r²SCAN+rVV10 gives Ca$_{3}$MgBr$_{6}$Cl$_{2}$ (C2/m) a b-axis electron effective mass of 0.43 m₀, a conduction-band effective mass 7° off the bc-plane normal of 0.45 m₀ and a m$_{e}$* (7° from [001]) of 0.86 m₀.
r2SCAN predicts that Sr$_{2}$Rh$_{3}$Ga (R$\bar{3}$m) has a volume of 19.1 Å3/atom.
r2SCAN predicts that Sr2RhIr3As4 (P-4m2) has a Bader partial charge averaged over Sr sites of 1.40 e, a Bader partial charge averaged over Rh sites of -0.27 e, a Bader partial charge averaged over Ir sites of -0.72 e and a Bader partial charge averaged over As sites of -0.10 e.
r²SCAN+U predicts that MgMn4Si8O22 (P-1) has a shortest Si–O bond length of 1.57 Å, a shortest Mn–O bond length of 1.88 Å and a shortest Mg–O bond length of 1.96 Å.
r2SCAN predicts that Na$_{3}$LuSi$_{2}$O$_{7}$ (P6$_{3}$/m) has a volume of 13.2 Å3/atom. Experiment gives Na3LuSi2O7 (P63/m) a volume of 13.41 Å³/atom (diffraction).
r2SCAN predicts that huntite-type holmium aluminum borate has a volume of 8.9 Å3/atom. As measured, it has a volume of 9.00 Å³/atom (100 K, diffraction).
HSE06 predicts that Ni$_{2}$RhS$_{4}$ (Imma) has a maximum absolute local magnetic moment on Ni (atomic-sphere integration) of 1.27 μ_B, a maximum absolute local magnetic moment on S (atomic-sphere integration) of 0.12 μ_B and a maximum absolute local magnetic moment on Rh (atomic-sphere integration) of 0.11 μ_B.
r2SCAN predicts that ScHfAs$_{2}$ (R$\bar{3}$m) has a partial DOS of Sc 3d states at E$_{F}$ per eV and Sc atom of 0.49, a partial DOS of Hf 5d states at E$_{F}$ per eV and Hf atom of 0.77, a partial DOS of As 4s states at E$_{F}$ per eV and As atom of 0.007 and a partial DOS of As 4p states at E$_{F}$ per eV and As atom of 0.10.
r²SCAN+rVV10 gives C3H6MnN4O4 (Pca21) a magnetic moment per atom of 0.00 μB/atom.
r2SCAN gives CrTi4Se8 (R-3m) a mean Bader basin volume V$_{Bader}$ of Cr of 12.2 Å³, a mean Bader basin volume V$_{Bader}$ of Ti of 9.9 Å³ and a mean Bader basin volume V$_{Bader}$ of Se of 29.1 Å³.
r2SCAN gives Sc$_{5}$Ru$_{4}$Ir (P4/mmm) a volume of 16.3 Å3/atom.
r2SCAN gives CeNi9Si4 (I4/mcm) a mean Bader basin volume V$_{Bader}$ of Ce of 18.6 Å³, a mean Bader basin volume V$_{Bader}$ of Ni of 11.6 Å³ and a mean Bader basin volume V$_{Bader}$ of Si of 11.8 Å³.
r2SCAN predicts that RbBi(SO$_{4}$)$_{2}$ (R$\bar{3}$) has a basal-plane hole effective mass of 7.1 m₀ and a m$_{h}$* (∥ c) of 6.8 m₀.
r2SCAN gives Li$_{2}$BrCl (P$\bar{4}$m2) a formation enthalpy of -1.90 eV/atom.
r2SCAN predicts that Ni$_{6}$RhPt$_{3}$ (P2$_{1}$/m) has a bulk resistivity times mean free path along the axis where the product is largest of 11.1 ×10⁻¹⁶ Ω m² and a spin polarization P of the electric current of 62 %.
r²SCAN+U predicts that NiCoO$_{3}$ (P$\bar{1}$) has an energy above hull (E$_{hull}$) of 67 meV/atom and a calculated density of 6.02 g cm⁻³.